{"formula": "ordered In0.5Al0.5P", "sg": "P3m1", "case": "Al-site Zn (Zn_Al) (site 1 of 3), 11.1% Zn", "xc": "DFT-PBEsol", "computed largest energy gap near the Fermi level [eV]": 1.210, "computed ε(lowest unoccupied) − ε(highest occupied) [eV]": 0.000, "experiment": "In0.5Al0.5P (alloy, F-43m): smallest direct gap 2.69 eV (film, 5 K)"}
{"formula": "Ba2S6ScTa(11-20) surface", "sg": "R-3", "case": "7.1 Å film", "xc": "DFT-PBE", "VBM depth below vacuum [eV]": 6.0}